Hg8SeS3Te4 (C2)
functional: PBEsol
volume per atom: 30.2 Å^3/atom

AgAuZnSiS4 (I-4)
functional: PBEsol
volume per atom: 20.2 Å^3/atom

tungsten dioxide (WO2) (Fm-3m)
functional: r2SCAN+D3(BJ)
volume per atom: 9.9 Å^3/atom
lab value: WO2 (P21/c): volume = 11.09 Å³/atom (diffraction)

NbSi7C3Ge5 (R3m)
functional: r²SCAN
volume per atom: 17.3 Å^3/atom

Ag8CuBi3 (P3m1)
functional: r2SCAN+SOC
volume per atom: 21.3 Å^3/atom

Sc3Sn (Pm-3m)
functional: PBEsol
volume per atom: 22.0 Å^3/atom

Pt2Ni3Al5 (C2/m), +1.5% isotropic strain within the (001) plane
functional: HSE06
volume per atom: 13.1 Å^3/atom

Pb4P5N3 (R3)
functional: OFR2
volume per atom: 20.9 Å^3/atom

Ni3Co (P6_3/mmc)
functional: PBEsol
volume per atom: 10.4 Å^3/atom

HfTe3Se (Ama2)
functional: SevenNet-l3i5 (machine-learned potential)
volume per atom: 31.2 Å^3/atom

C7H10O5 (P2_1), 6 GPa
functional: r2SCAN+D3(BJ)
volume per atom: 7.0 Å^3/atom
lab value: C7H10O5 (P21) at ambient pressure: volume = 9.03 Å³/atom (100 K, diffraction)

yttrium monocarbide (YC) (P6_3/mmc)
functional: optB88-vdW
volume per atom: 16.6 Å^3/atom

RbKGeF6 (P312)
functional: PET-MAD-S 1.6 (machine-learned potential)
volume per atom: 19.2 Å^3/atom

C13H11Br2N2Sb (Cm), +2% isotropic strain within the (001) plane
functional: HSE06
volume per atom: 15.2 Å^3/atom
lab value: unstrained C13H11Br2N2Sb (Cm): volume = 12.23 Å³/atom (120 K, diffraction)

Sr2Ga2Bi (Cmmm)
functional: MACE-MPA-0 (machine-learned potential)
volume per atom: 30.1 Å^3/atom

TaTi2Se6 (C2/m)
functional: r2SCAN+D3(BJ)
volume per atom: 22.5 Å^3/atom

Ag7Cu (I4/mmm)
functional: SevenNet-l3i5 (machine-learned potential)
volume per atom: 17.3 Å^3/atom

ordered FeAl1.5Ga0.5 (C2)
functional: WC
volume per atom: 12.7 Å^3/atom

Cu2C3S3 (P-1)
functional: PBEsol
volume per atom: 14.4 Å^3/atom

B1 silver fluoride
functional: SCAN
volume per atom: 14.8 Å^3/atom
lab value: volume = 14.89 Å³/atom (diffraction)

Co2NiSn (P4/mmm)
functional: PBEsol
remark: doubtful: it relaxed to a cell whose proportions differ from the given one's by over 8%
volume per atom: 12.4 Å^3/atom

TaNb2MoAs4 (Pmm2)
functional: r²SCAN
volume per atom: 17.2 Å^3/atom

Al2NbVO8 (Pmma), +1.2% biaxial strain in the (001) plane
functional: PBEsol
volume per atom: 11.6 Å^3/atom

LaOs4As12 (Im-3), -2.4% uniaxial strain along [111]
functional: PET-OMat-S (machine-learned potential)
volume per atom: 18.7 Å^3/atom